Computed values

| Formula | Symmetry | System | Method | Remark | Volume [Å3/atom] | observed |
|---|---|---|---|---|---|---|
| In2Al3GaAs4P2 | Cm | at 3 GPa | r2SCAN | - | 22.9 | - |
| La2CoNiO6 | R-3 | - | PBEsol | doubtful | 11.0 | - |
| Cs2Pb2BrCl5 | Cm | - | r2SCAN | - | 35.1 | - |
| Al6As5Sb | P-4m2 | at 3 GPa | GFN1-xTB (tight binding) | - | 21.4 | - |
| barium trisulfide (BaS3) | Aea2 | - | SOGGA | - | 26.6 | BaS3 (P21212): volume 24.16 Å³/atom (diffraction) |
| CsKCd2Cl4Br2 | I4/mmm | - | rev-vdW-DF2 | - | 30.5 | - |
| Ba2ZrSnO6 | Fm-3m | - | HSE06 | - | 14.3 | - |
| Al2BP3 | P3m1 | at 6 GPa | r2SCAN | - | 16.7 | - |